First-principles data

Q: What does the study of doping limits (r²SCAN+rVV10, against HSE06's band edges) give for ZnGeAsP (Cc, no. 9)?
A: The E_F − E_V at the p-type doping limit is -0.28 eV, the CBM energy minus n-type Fermi-level pinning energy is 0.46 eV and the lower of the n-type and p-type doping limits is -0.28 eV.

Task: estimate the PBEsol result for alpha-titanium silicocarbide.
Answer: net magnetic moment μ 0.00 μB per atom

Task: estimate the r²SCAN+rVV10 result for Fe3Sb2O4Br4 (Cmce, no. 64).
Answer: mean atomic volume 21.3 A^3/atom
Measurements on it find a volume of 21.85 Å³/atom (293 K, diffraction).

Task: estimate the r2SCAN result for Sr3Ga3N5 (P-1, no. 2).
Answer: formation energy from the elements -0.76 eV atom⁻¹

Task: estimate the r2SCAN result for Hf15CdGe16 (Cm, no. 8).
Answer: density 11.18 g/cm^3, energy relative to the most stable decomposition products 66 meV atom⁻¹, cohesion energy 5.54 eV atom⁻¹ and D(E_F) 0.30 per eV per atom

Task: estimate the a learned potential, on slabs that it relaxed and DFT didn't result for stannite Cu2CdSiTe4.
Answer: ⟨γ⟩_Wulff (MLIP-relaxed slabs, not DFT-relaxed) 0.52 J m⁻², percentage area of the dominant form in the equilibrium habit, from slabs optimised with a machine-learned interatomic potential and not DFT 33 %, flatness of the Wulff polyhedron based on surface slabs relaxed only with a machine-learned force field 1.36, equilibrium morphology elongation (slabs optimised with an ML potential, not with DFT) 1 and Wulff shape sphericity (MLIP-relaxed slabs, no DFT relaxation) 0.938

Q: What does r²SCAN+rVV10 give for thulium carbodiimide (C2/m, no. 12)?
A: The formation energy from the elements is -1.01 eV atom⁻¹.

Task: estimate the r2SCAN result for CuRhTe4 (P21/c, no. 14).
Answer: elastic shear modulus 42 GPa and Young's modulus 106 GPa

Q: What does r²SCAN+U give for iron(II) molybdate (P2/c, no. 13)?
A: The energy to create one oxygen vacancy on a crystal facet is 3.82 eV.

Task: estimate the PBEsol result for Bi2Os2O7 pyrochlore.
Answer: formation energy from the elements -1.11 eV atom⁻¹

Q: What does r²SCANh give for LaBi7Ti16O44 (P1)?
A: The computed SOC-corrected band gap is 3.38 eV, the density is 6.18 g/cm^3 and the energy relative to the most stable decomposition products is 3 meV atom⁻¹.

Task: estimate the r²SCANh result for YGa28Al3O48 (P1, no. 1).
Answer: mean atomic volume 10.4 A^3/atom

Q: What does r2SCAN give for the (102) surface of CrFe4 (Fmmm)?
A: The electron work function is 3.90 eV.

Q: What does r²SCAN+rVV10 give for ordered Mg0.5Cd0.25Zn0.25S (Pmn21, no. 31)?
A: The elastic shear modulus is 22 GPa and the Young's modulus is 58 GPa.

Task: estimate the r²SCAN+rVV10 result for Sc9O5Te5 (P4/n, no. 85).
Answer: formation energy from the elements -2.35 eV atom⁻¹

Q: What does HSE06 give for Ba3Ta2O8 (R-3m)?
A: The computed E_g (direct) is 6.11 eV.

Q: What does PET-OMat, by classical dynamics at 300 K give for InRuO4 (P2/c, no. 13) (temperature: 1600)?
A: The linear CTE at 300 K (MD, universal potential) is 8.8 ×10⁻⁶ K⁻¹.

Q: What does r2SCAN give for AgCuInGaTe4 (I-4)?
A: The formation energy from the elements is -0.35 eV atom⁻¹.

Task: estimate the r2SCAN result for TbZn3P3 (P63/mmc, no. 194) (remark: 4f moments left out).
Answer: net magnetic moment μ 0.00 μB per atom

Q: What does r2SCAN give for nickel monosilicide (Pmmn, no. 59)?
A: The ρλ product is 13.6 10⁻¹⁶ Ω m², the minimum ρλ over the transport axes is 11.1 10⁻¹⁶ Ω m², the resistivity × electron MFP, worst axis is 16.1 10⁻¹⁶ Ω m² and the spin polarization of the current (negative for minority spin) is 0.00 %.

Task: estimate the a calculation of Ce³⁺'s light (r²SCAN+U ΔSCF and a learned potential's force constants) result for K2Sr3Br8 (C2, no. 5).
Answer: spectral width of each of the two Ce³⁺ luminescence bands at T = 300 K 140 meV

Q: What does r2SCAN give for a (101) slab of Zn2SiS4 (I-42m, no. 121)?
A: The semi-local DFT electron affinity (EA) is 3.25 eV and the E_vac − E_VBM (semilocal DFT) is 6.69 eV.

Q: What does r2SCAN give for a (130) slab of Zr3RuO (Cmcm, no. 63)?
A: The surface formation energy is 1.79 J m⁻².

Q: What does HSE06 give for Sr4CaO5 (R-3m)?
A: The computed E_g (direct) is 4.97 eV and the computed SOC-corrected band gap is 4.80 eV.

Q: What does r2SCAN give for palmierite-type barium orthovanadate?
A: The mean atomic volume is 15.9 A^3/atom.
As measured, it has a volume of 15.79 Å³/atom (diffraction).

Task: estimate the r2SCAN result for Ti7W(CO3)16 (P-1, no. 2).
Answer: computed bandgap 0.20 eV

Task: estimate the r2SCAN result for LuY2O2Se2Br (I4mm, no. 107).
Answer: net magnetic moment μ 0.00 μB per atom

Q: What does r²SCAN+rVV10 give for CuIrF6 (R-3, no. 148)?
A: The formation energy from the elements is -1.76 eV atom⁻¹.

Task: estimate the r²SCAN+U result for ZnMnSi2O6 (P21/c, no. 14) (remark: the magnetic order is undecided).
Answer: net magnetic moment μ 0.00 μB per atom

Task: estimate the r2SCAN result for YHfSn (I4/mmm, no. 139).
Answer: area-weighted mean surface energy from the Wulff construction 1.08 J m⁻², flatness of the crystal's equilibrium form 1.57, elongation of the equilibrium morphology 1 and E_form (5 nm NP) -0.352 eV atom⁻¹

Q: What does derived from HSE06, and from the study of self-trapping (r²SCAN, with the carrier's self-interaction removed), with any spin-orbit correction give for Mg4Sb2O9 (P-3c1)?
A: The computed conduction band minimum relative to the small hole polaron level, with any spin-orbit correction to E_g is 2.99 eV.

Task: estimate the r2SCAN result for YAu3Zn2 (P63/mmc).
Answer: elastic shear modulus 31 GPa and Young's modulus 84 GPa